Within r2SCAN, Al₂LaO₆Y (P3̄m1, #164) is found to have an electron band mass of 0.41 m_e.
Within Stillinger-Weber (force field), wurtzite HgTe (lattice fixed to that of CdTe) is found to have a G_Hill of 14.42 GPa, a Young's modulus (Voigt–Reuss–Hill average) of 38.74 GPa, an elastic modulus C11 of 61.57 GPa, an elastic modulus C12 of 32.59 GPa, an elastic modulus C13 of 29.55 GPa and an elastic modulus C33 of 64.62 GPa. Experimentally, unstrained HgTe (F-43m) has a shear modulus of 14.7 GPa and a Young's modulus of 39.4 GPa (290 K, Hill average from single-crystal stiffnesses).
Within PBEsol, CuHfO3 (R-3) is found to have a ΔEf of -2.23 eV per atom.
Within HISS, defect pyrochlore O₃PbSn (2 GPa) is found to have a calculated VBM–CBM gap of 0.00 eV. When O3PbSn (Fd-3m) at ambient pressure is measured, the band gap is 2.8 eV (powder, UV-vis diffuse reflectance).